Formula & Space group & System & Theory & Remark & Result & experiment \\
\hline
ordered W$_{0.5}$Mo$_{0.5}$Al$_{5}$ & P312 & +2% biaxial strain parallel to (0001), zero out-of-plane strain & GGA-PBEsol & - & density of states N(E) averaged over approximately E$_{F}$ ± 0.4 eV 0.205 states/eV per atom; strain energy 11.12 meV per atom; direction-averaged in-plane stress σ$_{ip}$ (positive for tension) 5.630 GPa & - \\
zinc-blende Si$_{0.5}$Sn$_{0.5}$ & - & - & GGA-PBEsol & without LO-TO splitting & highest-frequency Γ mode without LO–TO splitting 343 1/cm & - \\
24R-silicon carbide & - & biaxially strained by -2.4% in the (0001) plane & MEAM (force field) & - & strain energy 20.59 meV per atom; direction-averaged in-plane stress σ$_{ip}$ (positive for tension) -13.43 GPa & - \\
CsGa7 & R-3m & -4.5% uniaxial strain along [1-100] & GGA-PBEsol & - & volume 22.5 A^3/atom & unstrained CsGa7 (R-3m): volume 22.97 Å³/atom (diffraction) \\
indium yttrium aluminum nitride (In$_{2}$YAl$_{3}$N$_{6}$) & Cm & biaxially strained by +1% in the (001) plane & GGA-PBEsol & - & d$_{max}$ from Y to its first coordination shell 2.230 Å; strain component in the direction normal to (001) -0.945 % & - \\
tantalum niobium phosphide (TaNb$_{2}$P$_{3}$) & Amm2 & - & SevenNet-l3i5 (machine-learned potential) & - & volume 16.0 A^3/atom & - \\
Mg$_{2}$Pb$_{3}$S$_{4}$Se & Imm2 & biaxially strained by +2% in the (001) plane & PET-MAD-S 1.6 (machine-learned potential) & - & strain energy 5.832 meV per atom; direction-averaged in-plane stress σ$_{ip}$ (positive for tension) 1.927 GPa & - \\
4H-Cu & P63/mmc & +1% uniaxial strain along [11-20] & EAM (force field) & without LO-TO splitting & highest-frequency Γ mode without LO–TO splitting 259 1/cm & - \\
HfTiCo3GeSi3 & Pm & +4.5% shear strain between [010] and [001] & WC & - & density of states N(E) averaged over approximately E$_{F}$ ± 0.2 eV 0.678 states/eV per atom & - \\
NaLaIrO4 & I4mm & - & rSCAN & - & density of states N(E) averaged over approximately E$_{F}$ ± 0.2 eV 0.517 states/eV per atom & - \\
ZrTaC2 & P4/mmm & - & GGA-PBEsol & - & density of states N(E) averaged over approximately E$_{F}$ ± 0.2 eV 0.283 states/eV per atom; ⟨v$_{F}$⟩ 7.521 10⁵ m/s & - \\
La2RuAlO6 & I4/m & -1.2% uniaxial strain along [001] & GGA-PBE & - & magnetic moment per atom 0.10 Bohr magnetons per atom & - \\
NiSb2 & Pnnm & -1.2% biaxial strain in the (001) plane & SCAN & - & density of states N(E) averaged over approximately E$_{F}$ ± 0.2 eV 0.397 states/eV per atom & - \\
tausonite (STO) & - & biaxially strained by +2.4% in the (001) plane & GGA-PBE & - & min. optical phonon freq. at Γ (imag. as negative) -237.8 1/cm; mean electronic dielectric constant ε$_{∞}$ 6.412 & unstrained SrTiO3 (cubic perovskite, Pm-3m): electronic permittivity 5.1 (single crystal, ellipsometry) \\
SnSi4C5 & R3m & -1% biaxial strain in the (10-10) plane & LDA & - & strain energy 3.603 meV per atom; direction-averaged in-plane stress σ$_{ip}$ (positive for tension) -5.106 GPa & - \\
In2GaAlO6 & R3 & - & SevenNet-0 (machine-learned potential) & - & elastic constant C$_{44}$ 62.34 GPa; VRH Poisson's ratio 0.324; speed of sound (longitudinal, polycrystalline) 6.523 km s⁻¹; speed of sound (shear waves, polycrystal) 3.329 km s⁻¹; θ$_{D}$^el 495.8 K & - \\
LuIn2Al & P4/mmm & - & PET-MAD-S 1.6 (machine-learned potential) & - & B$_{0}$ 65 GPa & - \\
MoNbCN & P4/mmm & - & r²SCAN & - & volume 10.6 A^3/atom & - \\
tin silicide (SnSi$_{11}$) & C222 & biaxially strained by -0.75% in the (001) plane & r²SCAN & - & density of states N(E) averaged over approximately E$_{F}$ ± 0.4 eV 0.339 states/eV per atom; direction-averaged in-plane stress σ$_{ip}$ (positive for tension) -1.769 GPa & - \\
titanium orthosilicate & P2$_{1}$ & - & GGA-PBE & - & average distance from the Ti site to its 4 nearest neighbors 1.816 Å & - \\
wurtzite HgTe & P63mc & - & GGA-PBEsol & doubtful & Voigt–Reuss–Hill shear modulus 12.91 GPa; VRH-averaged elastic modulus E 35.10 GPa; elastic constant C$_{11}$ 59.48 GPa; elastic constant C$_{12}$ 37.10 GPa; elastic constant C$_{13}$ 26.89 GPa; elastic constant C$_{33}$ 72.94 GPa & HgTe (F-43m): shear modulus 14.7 GPa, Young's modulus 39.4 GPa (290 K, Hill average from single-crystal stiffnesses) \\
NaAgLi$_{2}$H$_{8}$N$_{4}$ & C2 & - & GGA-PBEsol & - & m$_{e}$* 0.56 mₑ & - \\
wurtzite aluminum antimonide & - & - & r2SCAN+D3(BJ) & - & calculated band gap 1.33 eV & AlSb (zincblende, F-43m): band gap 1.58 eV (300 K) \\
IrO2 & P42/mnm & -3% uniaxial strain along [110] & r²SCAN & - & volume 10.4 A^3/atom & unstrained IrO2 (P42/mnm): volume 10.68 Å³/atom (diffraction) \\